orthorhombic LuInTe₃ (Cmc2₁)
functional: LDA
calculated Eg^dir: 0.601 eV

orthorhombic SrHgGeSe₄ (Ama2), 2 GPa
functional: PET-OMAD-S+D3(BJ) (machine-learned potential)
cell volume per atom: 24.5 Å³ per atom
measured: SrHgGeSe4 (Ama2) at ambient pressure: volume = 27.61 Å³/atom (293 K, diffraction)